Compound, Space group, Case, Functional, Mean atomic volume [Å^3/atom], observed
Bi2WO6, Aea2, +2% biaxial strain in the (100) plane, GGA-PBEsol, 14.2, unstrained Bi2WO6 (Pca21): volume 13.55 Å³/atom (diffraction)
La₄In₂O, I4/mmm, -, r²SCAN, 30.3, -
Ca₇As₃O₂, I4/mmm, -, DFT-LDA, 20.7, -
Ga2AlN2P, P63mc, -4.5% uniaxial strain along [1-100], rev-vdW-DF2, 13.9, -
NiGaSe₂, P4̄m2, at a pressure of 6 GPa, r²SCAN, 19.5, -
SrPd₂GaAl, I4̄m2, -, r²SCAN, 20.2, -
Fe₃Co₂, P3̄m1, -1.5% equibiaxial strain in (0001), MEAM (force field), 12.7, -
CrGa₂As₂, Ibam, -, SevenNet-0 (machine-learned potential), 17.3, -
stannite Cu₂CdSnTe₄, -, +1.5% uniaxial strain parallel to [100], GGA-PBEsol, 29.6, -
Zr₃Pt₂NiGe₃, P3m1, -, PET-OMat-S+D3(BJ) (machine-learned potential), 18.4, -
PtPd₂Cu₉, P4/mmm, -1% uniaxial strain parallel to [100], PET-OMat-S (machine-learned potential), 12.8, -
ZnHgSSe, P3m1, -, DFT-LDA, 23.0, -
GaAl₂Sb₃, P3m1, -, r²SCAN, 29.3, -
NaF₅, I4₁/amd, at a pressure of 20 GPa, revTPSS, 9.9, -
Ti₂TaNbC₃, Cm, -, PET-OMat-S (machine-learned potential), 12.1, -
CaCl₂, Pnma, -, HSE, 30.5, CaCl2 (Pnnm): volume 28.09 Å³/atom (diffraction)